{"compound": "delafossite silver indium oxide", "space_group": "R3̄m", "method": "r2SCAN+rVV10", "computed band gap [eV]": 0.72, "observed": "optical gap 1.9 eV (optical onset)"}
{"compound": "ordered In₀.₅Ga₀.₅As (010) surface", "space_group": "Cm", "system": "8.3 Å film", "method": "GGA-PBE", "ionization potential [eV]": 4.87}
{"compound": "In₂ScAlO₆", "space_group": "P6̄m2", "system": "neutral O vacancy (V_O) (next to 3 Al), 40-atom cell, from the pure elements", "method": "GGA-PBEsol", "formation energy [eV]": 5.99}
{"compound": "Mg₂Sn₂As₃", "space_group": "R3m", "method": "GGA-PBE", "formation energy [eV per atom]": -0.21}
{"compound": "silver(I) sulfide (Ag₂S)", "space_group": "Cmcm", "method": "GGA-PBEsol", "formation energy [eV per atom]": -0.04, "observed": "Ag2S (acanthite, P21/c): formation enthalpy -32.6 kJ/mol (298.15 K)"}
{"compound": "rutile ruthenium oxide", "method": "GGA-PBE", "density of states within about 0.4 eV of the Fermi level [states/eV per atom]": 0.675}
{"compound": "3R-MoS2", "space_group": "R3m", "system": "sheet, 3 layers", "method": "DFT-LDA", "remark": "doubtful", "electron affinity [eV]": 4.46, "observed": "MoS2 (P63/mmc): electron affinity 4 eV"}
{"compound": "Co₂Al₅", "space_group": "C2/m", "method": "GGA-PBE", "density of states within about 0.2 eV of the Fermi level [states/eV per atom]": 0.382}
{"compound": "ordered Cd₂Sn₀.₅Si₀.₅O₄", "space_group": "F4̄3m", "method": "GGA-PBE", "lattice constant a [Å]": 9.083}
{"compound": "ordered Mg₀.₂Zn₀.₈O", "space_group": "Cm", "system": "neutral O vacancy (V_O) (site 3 of 5), 30-atom cell", "method": "PBE0@PBE", "computed widest gap near the Fermi level [eV]": 3.883, "computed gap between filled and empty levels [eV]": 3.883, "observed": "Mg0.2Zn0.8O (wurtzite, P63mc): band gap 3.58 eV (film, 300 K, UV-Vis transmittance and reflectance)"}
{"compound": "HfW (100) surface", "space_group": "Cmmm", "system": "11.7 Å film", "method": "r²SCAN", "computed band gap [eV]": 0.00}
{"compound": "Ga4TeSe3", "space_group": "P3m1", "system": "neutral Se vacancy (site 3 of 3), 32-atom cell", "method": "PBE0@PBE", "computed widest gap near the Fermi level [eV]": 1.201, "computed gap between filled and empty levels [eV]": 1.201}